First-principles data

DFT-PBEsol run on TaMo3N4 [P-6m2] finished: bulk resistivity at room temperature = 32.6 micro-ohm cm
DFT-r2SCAN run on B2 ScRu [Pm-3m] finished: bulk resistivity at room temperature = 6.7 micro-ohm cm
DFT-PBEsol run on Nb2AlC MAX phase [P63/mmc], at 6 GPa finished: bulk resistivity at room temperature = 14.1 micro-ohm cm; vs experiment: Nb2AlC (P63/mmc) at ambient pressure: resistivity = 29 μΩ cm (300 K)
DFT-r2SCAN run on ε-zirconium dihydride, -3.6% uniaxial strain along [100], other dimensions held finished: bulk resistivity at room temperature = 16.7 micro-ohm cm
DFT-PBEsol run on C54 titanium disilicide [Fddd], -0.75% uniaxial strain along [010] finished: bulk resistivity at room temperature = 10.6 micro-ohm cm; vs experiment: unstrained TiSi2 (Fddd): resistivity = 18 μΩ cm (298 K)
DFT-r2SCAN run on B2 MgLa [Pm3̄m] finished: bulk resistivity at room temperature = 60.7 micro-ohm cm
DFT-PBEsol run on CsCl-type PdCu (remark: doubtful) finished: bulk resistivity at room temperature = 4.4 micro-ohm cm; vs experiment: resistivity = 5.48 μΩ cm (polycrystal, 295 K, resistometry)
DFT-PBEsol run on hcp titanium, -1.5% biaxial strain in the (0001) plane finished: bulk resistivity at room temperature = 44.8 micro-ohm cm; vs experiment: unstrained Ti (α, hcp, P63/mmc): resistivity = 42 μΩ cm (293 K)
DFT-r2SCAN run on face-centered cubic elemental silver, -0.75% biaxial strain in the (001) plane (remark: doubtful: the k-mesh, or the interpolation on it, may be too coarse) finished: bulk resistivity at room temperature = 1.8 micro-ohm cm; vs experiment: unstrained Ag (Fm-3m): resistivity = 1.61 μΩ cm (bulk)
DFT-PBEsol run on cubic TiOs [Pm3̄m], on the lattice of HfOs finished: bulk resistivity at room temperature = 7.9 micro-ohm cm
DFT-PBEsol run on tetragonal CuIr [P4/mmm] finished: bulk resistivity at room temperature = 14.3 micro-ohm cm
DFT-PBEsol run on B2 IrAl, at 2 GPa finished: bulk resistivity at room temperature = 3.3 micro-ohm cm
DFT-PBEsol run on cubic Ti₃CdN [Pm3̄m] finished: bulk resistivity at room temperature = 53.6 micro-ohm cm
DFT-PBEsol run on hexagonal rhenium diboride, +1% uniaxial strain along [0001] finished: bulk resistivity at room temperature = 6.0 micro-ohm cm
DFT-PBEsol run on trigonal AgPdSn₂ [P3̄m1], on the lattice of AgCuSn2 finished: bulk resistivity at room temperature = 12.5 micro-ohm cm
DFT-PBEsol run on rock-salt LaSe [Fm-3m] finished: bulk resistivity at room temperature = 18.4 micro-ohm cm; vs experiment: resistivity = 50 μΩ cm (NaCl type)
DFT-r2SCAN run on body-centered cubic molybdenum, +2.25% shear strain between [110] and [001] finished: bulk resistivity at room temperature = 5.4 micro-ohm cm; vs experiment: unstrained Mo (Im-3m): resistivity = 5 μΩ cm (bulk)
DFT-PBEsol run on tetragonal Ta₃HfC₄ [I4/mmm], on the lattice of Ta3NbC4 finished: bulk resistivity at room temperature = 15.0 micro-ohm cm
DFT-r2SCAN run on α-zirconium, +1% biaxial strain in the (0001) plane finished: bulk resistivity at room temperature = 46.6 micro-ohm cm; vs experiment: unstrained Zr (α hcp, P63/mmc): resistivity = 40 μΩ cm
DFT-PBEsol run on trigonal Ag₃Sn [P3̄m1] finished: bulk resistivity at room temperature = 6.5 micro-ohm cm; vs experiment: Ag3Sn (Cu3Ti type (oP8), Pmmn): resistivity = 12.5 μΩ cm
DFT-PBEsol run on rock-salt TiC [Fm-3m], -0.8% biaxial strain in the (110) plane finished: bulk resistivity at room temperature = 11.8 micro-ohm cm; vs experiment: unstrained TiC (Fm-3m): resistivity = 68.2 μΩ cm (298 K, 100% dense)
DFT-PBEsol run on tetragonal iridium dioxide [P4₂/mnm], -2.4% biaxial strain in the (001) plane finished: bulk resistivity at room temperature = 7.2 micro-ohm cm; vs experiment: unstrained IrO2 (rutile, P42/mnm): resistivity = 49 μΩ cm (300 K)
DFT-r2SCAN run on hexagonal TaReMoP₃ [P6̄] finished: bulk resistivity at room temperature = 40.5 micro-ohm cm
DFT-PBEsol run on cubic TiW₇ [Im3̄m] finished: bulk resistivity at room temperature = 5.3 micro-ohm cm
DFT-PBEsol run on face-centered cubic palladium, +1.2% uniaxial strain along [001] finished: bulk resistivity at room temperature = 8.3 micro-ohm cm; vs experiment: unstrained Pd (fcc, Fm-3m): resistivity = 10.8 μΩ cm (273 K)
DFT-r2SCAN run on silver subfluoride (Ag2F) [P-3m1] finished: bulk resistivity at room temperature = 15.3 micro-ohm cm; vs experiment: resistivity = 90.9 μΩ cm (in the basal plane, 295 K, conductivity, along metallic layers)
DFT-r2SCAN run on trigonal MoVC [P3m1] finished: bulk resistivity at room temperature = 12.6 micro-ohm cm
DFT-PBEsol run on cubic NbW [Pm3̄m], 1 + 1 superlattice finished: bulk resistivity at room temperature = 4.0 micro-ohm cm
DFT-PBEsol run on rhombohedral InGaP₂ [R3̄m] finished: bulk resistivity at room temperature = 35.0 micro-ohm cm
DFT-PBEsol run on tetragonal TiIrAl₂ [I4̄m2] finished: bulk resistivity at room temperature = 43.5 micro-ohm cm
DFT-r2SCAN run on BaLi5 [P6/mmm] finished: bulk resistivity at room temperature = 31.3 micro-ohm cm
DFT-PBEsol run on hexagonal LuAuGe [P6₃mc], at 8 GPa (remark: doubtful) finished: bulk resistivity at room temperature = 56.3 micro-ohm cm; vs experiment: LuAuGe (P63mc) at ambient pressure: resistivity = 90 μΩ cm (polycrystal, 300 K)